First-principles data

Mo2S2SeTe, 2D form by hybrid DFT (HSE06) → calculated band-gap energy 1.8 eV
tetragonal GaAl4As2Sb3 (I-4m2), under biaxial strain of -1% in the (001) plane by DFT (PBEsol) → calculated band-gap energy 0.8 eV
double perovskite barium zinc tungstate by DFT (PBEsol) → calculated band-gap energy 2.9 eV
rhombohedral BaCaAsBr (R-3m) by DFT (r2SCAN) → calculated band-gap energy 2.4 eV
wurtz-stannite Ag2HgGeS4 by CAM-B3LYP → calculated band-gap energy 4.1 eV
zircon scandium vanadate by M06-SX → calculated band-gap energy 4.9 eV; vs lab value: optical gap 3.49 eV (77 K, lowest band of the luminescence excitation spectrum)
orthorhombic Hg2Zn3S2Se3 (Imm2) by hybrid DFT (HSE06) → calculated band-gap energy 1.0 eV
Sn4SO7 (R3), +1.5% shear strain between [0001] and [1-100] by hybrid DFT (HSE06) → calculated band-gap energy 1.5 eV
gamma-magnesium hydride (Pbcn) by DFT (r2SCAN) → calculated band-gap energy 4.3 eV
tetragonal Ba2ScAgO4 (P4/mmm) by HSEsol → calculated band-gap energy 3.2 eV
tetragonal Cu2SiSe4 (I-42m), under biaxial strain of +1.6% in the (110) plane by DFT (PBEsol) → calculated band-gap energy 0.0 eV
tetragonal Ca2Au2STeF2 (P4mm) by DFT-LDA (remark: doubtful: the gap is so narrow that the bands may be crossed or inverted) → calculated band-gap energy 0.1 eV
monoclinic BaSb3 (P2_1/c), at 2 gigapascals by evGW@r2SCAN → calculated band-gap energy 0.7 eV
monoclinic C26H16O2 (P2_1/c) by SCC-DFTB+LJ (tight binding) → calculated band-gap energy 2.5 eV
monoclinic C5FeS5 (C2/c), at 4 gigapascals by HSE12 → calculated band-gap energy 2.4 eV
orthorhombic MgV2O5 (Cmcm), at 9 gigapascals by hybrid DFT (HSE06) → calculated band-gap energy 3.4 eV
TaIr2In (P4/mmm), on the lattice of TaCo2In by DFT (r2SCAN) → calculated band-gap energy 0.0 eV
Ga2Al2PAs3 (P3m1), +1% uniaxial strain along [0001] by PBEsol+D3(BJ) → calculated band-gap energy 1.0 eV
Mg3Ga2O6 (R3m) by hybrid DFT (HSE06) → calculated band-gap energy 4.2 eV
monoclinic HfTaTeSSe2 (Pm), under biaxial strain of +1.2% in the (001) plane by r2SCAN+rVV10 → calculated band-gap energy 0.0 eV
InCrGaF6 (C2) by DFT (r2SCAN) (remark: doubtful: two programs disagree under PBEsol) → calculated band-gap energy 1.6 eV
NdPd2Sn2 (I4/mmm), -1% uniaxial strain along [100] by HSEsol → calculated band-gap energy 0.0 eV
tetragonal ScZr4TiGe4 (P4/m) by hybrid DFT (HSE06) → calculated band-gap energy 0.0 eV
AgCd2InSe4 (Cm) by B1WC → calculated band-gap energy 0.7 eV